First-principles data

Compound & Symmetry & System & Functional & Remark & Result & expt. \\
\hline
Ba$_{2}$H$_{3}$I & P$\bar{3}$m1 & strontium substitutional on barium, doped with 12.5% strontium & r²SCAN50 & - & calculated largest gap near E$_{F}$ 5.467 eV; calculated highest occupied to lowest unoccupied eigenvalue gap 5.467 eV & - \\
SiO$_{2}$ & C2/c & copper substitutional on silicon (site 1 of 2), substituted fraction x = 1/12 & HSE06 & - & calculated largest gap near E$_{F}$ 4.887 eV; calculated highest occupied to lowest unoccupied eigenvalue gap 1.990 eV; cell spin magnetic moment 3 μB; maximum site-projected spin moment 1.173 μB & undoped SiO2 (phase not stated): band gap = 9.0 eV (300 K) \\
MgSrSe$_{2}$ & R$\bar{3}$m & - & r²SCAN+D4 & - & calculated largest gap near E$_{F}$ 2.793 eV; calculated highest occupied to lowest unoccupied eigenvalue gap 2.793 eV & - \\
scheelite-type VYO$_{4}$ & - & - & HSEsol & - & calculated largest gap near E$_{F}$ 4.534 eV; calculated highest occupied to lowest unoccupied eigenvalue gap 4.534 eV & VYO4 (I41/amd): band gap = 3.7 eV (host lattice of activated phosphor) \\
LaBrI$_{2}$ & P2$_{1}$/m & neutral lanthanum vacancy, supercell of 32 atoms & HSE06 & - & calculated largest gap near E$_{F}$ 2.579 eV; calculated highest occupied to lowest unoccupied eigenvalue gap 0.056 eV; cell spin magnetic moment 3 μB; maximum site-projected spin moment 0.452 μB & - \\
HgCd$_{2}$Mg$_{3}$Te$_{6}$ & P3m1 & lithium substitutional on mercury, substituted fraction x = 1/4 & PBEsol & - & calculated largest gap near E$_{F}$ 0.907 eV; calculated highest occupied to lowest unoccupied eigenvalue gap 0.000 eV & - \\
AlNbO4 & P2 & Ta substituting for Nb (site 2 of 2), 8.33% Ta & HSE06 & doubtful: the cell isn't fully relaxed & calculated largest gap near E$_{F}$ 4.782 eV; calculated highest occupied to lowest unoccupied eigenvalue gap 4.782 eV & - \\
ordered Mg$_{0.5}$Zn$_{0.5}$O & P$\bar{4}$m2 & - & evGW0@r²SCAN & - & calculated largest gap near E$_{F}$ 4.176 eV; calculated highest occupied to lowest unoccupied eigenvalue gap 4.176 eV & Mg0.5Zn0.5O (alloy): band gap = 4.5 eV (film) \\
Zn$_{3}$Cd$_{2}$MgTe$_{6}$ & Cm & neutral magnesium-on-zinc antisite defect (site 1 of 3), supercell of 36 atoms & LDA & - & calculated largest gap near E$_{F}$ 1.005 eV; calculated highest occupied to lowest unoccupied eigenvalue gap 1.005 eV & - \\
TmAl3B4O12 & R32 & neutral B vacancy (site 1 of 2), 40-atom cell & PBEsol & doubtful: the cell may not be fully relaxed & calculated largest gap near E$_{F}$ 4.598 eV & - \\
Cd$_{5}$MgSe$_{6}$ & R3 & arsenic substitutional on selenium (site 2 of 4), substituted fraction x = 1/12 & PBEsol & - & calculated largest gap near E$_{F}$ 0.622 eV; calculated highest occupied to lowest unoccupied eigenvalue gap 0.000 eV & - \\
ordered In$_{0.25}$Al$_{0.75}$As$_{0.25}$Sb$_{0.75}$ & P1 & selenium substitutional on arsenic, substituted fraction x = 1/4 & HSE06 & - & calculated largest gap near E$_{F}$ 0.759 eV; calculated highest occupied to lowest unoccupied eigenvalue gap 0.000 eV & - \\
Al$_{4}$BaO$_{7}$ & Pmn2$_{1}$ & gallium substitutional on aluminum (site 2 of 2), doped with 12.5% gallium & GW (G0W0 from r²SCAN) & - & calculated largest gap near E$_{F}$ 6.747 eV; calculated highest occupied to lowest unoccupied eigenvalue gap 6.747 eV & - \\
Ga2GeO5 & Pnnm & Be substituting for Ga (6-fold site), 1 in 8 & HSE06 & doubtful & calculated largest gap near E$_{F}$ 2.876 eV & - \\
In$_{2}$Cu$_{2}$SiS$_{6}$ & Cc & - & HSE06 & - & calculated largest gap near E$_{F}$ 1.702 eV; calculated highest occupied to lowest unoccupied eigenvalue gap 1.702 eV & - \\
MoRaF$_{6}$ & R$\bar{3}$m & sulfur substitutional on fluorine, substituted fraction x = 1/18 & r²SCAN0 & doubtful: the cells may differ in a second way, such as a distortion that only some of them made, so their differences needn't come from the stated change & calculated largest gap near E$_{F}$ 3.300 eV; calculated highest occupied to lowest unoccupied eigenvalue gap 3.300 eV & - \\
AlBiAg$_{2}$S$_{4}$ & Pmn2$_{1}$ & phosphorus substitutional on sulfur (site 1 of 3), doped with 6.25% phosphorus & HSE06 & - & calculated largest gap near E$_{F}$ 1.284 eV; calculated highest occupied to lowest unoccupied eigenvalue gap 0.447 eV; cell spin magnetic moment 1 μB; maximum site-projected spin moment 0.311 μB & - \\
SiSSe & C2/m & arsenic substitutional on sulfur, doped with 10% arsenic & HSE06+D3 & - & calculated largest gap near E$_{F}$ 1.759 eV; calculated highest occupied to lowest unoccupied eigenvalue gap 1.759 eV; cell spin magnetic moment 1 μB; maximum site-projected spin moment 0.380 μB & - \\
chalcopyrite GaCuSe$_{2}$ & - & cadmium substitutional on copper, doped with 25% cadmium & r²SCAN+SOC & - & calculated largest gap near E$_{F}$ 0.227 eV; calculated highest occupied to lowest unoccupied eigenvalue gap 0.000 eV & undoped GaCuSe2 (I-42d): band gap = 1.7 eV (experimental value quoted from Samanta) \\
γ-Sr$_{2}$GeSe$_{4}$ & - & iodine substitutional on selenium (3-fold site), substituted fraction x = 1/16 & PBEsol & doubtful: the moment doesn't fit the electron count, so bands are partly filled on this k-mesh & calculated largest gap near E$_{F}$ 1.091 eV; calculated highest occupied to lowest unoccupied eigenvalue gap 0.000 eV & undoped Sr2GeSe4 (Ama2): band gap = 2.0 eV (optical) \\
ordered Sn$_{0.2}$Ge$_{0.6}$Si$_{0.2}$ & Cm & nitrogen substitutional on germanium (site 1 of 6), substituted fraction x = 1/18 & HSE06 & - & calculated largest gap near E$_{F}$ 0.237 eV & - \\
Zn$_{3}$Hg$_{2}$CdS$_{6}$ & P3m1 & gallium substitutional on zinc (site 1 of 3), substituted fraction x = 1/12 & optB88-vdW & - & calculated largest gap near E$_{F}$ 0.213 eV; calculated highest occupied to lowest unoccupied eigenvalue gap 0.000 eV & - \\
ordered In$_{0.2}$Al$_{0.8}$P & Cm & silicon substitutional on indium, substituted fraction x = 1/5 & HSE06 & - & calculated largest gap near E$_{F}$ 2.178 eV; calculated highest occupied to lowest unoccupied eigenvalue gap 0.000 eV & - \\
Nb$_{6}$Mg$_{3}$O$_{11}$ & P$\bar{3}$m1 & selenium substitutional on magnesium (6-fold site), substituted fraction x = 1/6 & DD-RSH-CAM & doubtful: a hybrid seldom loses a moment, so this one has probably kept a false state from its start & calculated largest gap near E$_{F}$ 1.224 eV; calculated highest occupied to lowest unoccupied eigenvalue gap 0.000 eV; cell spin magnetic moment 0.000 μB; maximum site-projected spin moment 0.000 μB & - \\